According to PBE, ordered NaCl0.5Br0.5 [R-3m] has an atomic volume of 25.6 Å^3/atom.

According to HSE06@PBE, Hf3SnO8 [I-42m] has a computed energy band gap of 5.24 eV.

At the WC level, Fe6ZnGe [P2/m] shows a net magnetic moment μ of 1.71 μB per atom.

At the rSCAN level, FeCoB2 [Pmn21] (remark: doubtful: it includes the strain energy of another functional's geometry) shows a ΔHf of -0.24 eV/atom.

At the SCAN level, Au3Cd [Pm-3m] shows a mean density of states in a window of roughly ±0.2 eV centred on EF of 0.304 states/eV per atom.

According to PW91, Sr2ScNbO6 [P4/mmm] has a computed energy band gap of 0.77 eV.

According to r²SCAN, TaVNb2O10 [Cm] (external pressure of 5 GPa) has an atomic volume of 12.6 Å^3/atom.

At the HSE06 level, CuBSe2 [P3m1] shows a computed energy band gap of 0.00 eV.

According to PBE+D3(BJ), InGaSSe [P3m1] (+3% biaxial strain in the (0001) plane) has a computed energy band gap of 0.33 eV.

According to r²SCAN, K4CoNi3F12 [Im-3m] has a computed lowest unoccupied minus highest occupied band energy on the Brillouin-zone sampling grid (can exceed the band gap, 0 if smaller than 0.1 eV) of 1.79 eV.

At the LDA level, SnGe4S2Se3 [R3m] (+2% biaxial strain in the (10-10) plane) shows an atomic volume of 21.7 Å^3/atom.

According to PBE, Ni3Sn2Sb2 [Cm] (ε_biax = +1% in the (001) plane) has a mean density of states in a window of roughly ±0.2 eV centred on EF of 0.421 states/eV per atom.

At the rev-vdW-DF2 level, NbSn4S8Se2 [P3m1] shows a mean density of states in a window of roughly ±0.4 eV centred on EF of 0.196 states/eV per atom.

At the PBEsol level, cubic SrF2 [Fm-3m] (+1% biaxial strain in the (110) plane, other dimensions held) shows a frequency of the lowest Γ-point optical mode (negative values denote imaginary frequencies) of 197.7 cm^-1 and an average ε∞ of 2.272. Experiment gives unstrained SrF2 (Fm-3m) an electronic permittivity of 2.08 (square of refractive index, labelled sodium D line).

At the SevenNet-0 (machine-learned potential) level, ordered Sn0.5Si1.5GeC [Pm] shows a ΔHf of 0.29 eV/atom.

At the r2SCAN+D3(BJ) level, TiSi2O6 [C2] (ε_biax = -1.5% in the (001) plane) shows a computed minimum direct band gap of 4.983 eV.

At the PBE+D3(BJ) level, Al2Se3 [P-3m1] (+2.4% strain applied along the [1-100] axis) shows an atomic volume of 21.6 Å^3/atom. Experimentally, unstrained Al2Se3 (Cc) has a volume of 24.63 Å³/atom (diffraction).

According to PBE, Ni2PAsS2 [P21] (ε_biax = -1% in the (001) plane) has a unit-cell edge length a of 5.572 Å, a b lattice parameter of 5.576 Å, a unit cell dimension c of 5.674 Å, a density ρ of 5.414 g/cm^3, a ⟨dNN⟩ of 2.250 Å and a shortest bond length from As to its first coordination sphere of 2.305 Å.

At the PET-OMat-S (machine-learned potential) level, Mg3SeTe2 [C222] shows an incompressibility of 42 GPa.

According to PBE+D3(BJ), ReMoS4 [R3m] has a ΔHf of -0.68 eV/atom.

According to PBE, TiAl [P-6m2] (-3% biaxial (0001) strain at constant perpendicular cell length) has a mean density of states in a window of roughly ±0.2 eV centred on EF of 1.115 states/eV per atom, an average Fermi velocity of 3.147 10⁵ m/s, an E_strained − E_unstrained of 23.02 meV atom⁻¹ and a mean biaxial stress (tension positive) of -8.129 GPa.

At the PBEsol level, Mg3P2 [P-3m1] (ε_biax = -1% in the (0001) plane) shows an atomic volume of 18.9 Å^3/atom. In the lab, unstrained Mg3P2 (Pn-3m) shows a volume of 20.75 Å³/atom (diffraction).

According to PBE+U, Co2NiAs2O8 [P21/c] has a net magnetic moment μ of 0.00 μB per atom.

According to PBEsol, TaWZr2Si4 [Pmmm] (external pressure of 2.5 GPa) has a mean density of states in a window of roughly ±0.2 eV centred on EF of 0.571 states/eV per atom.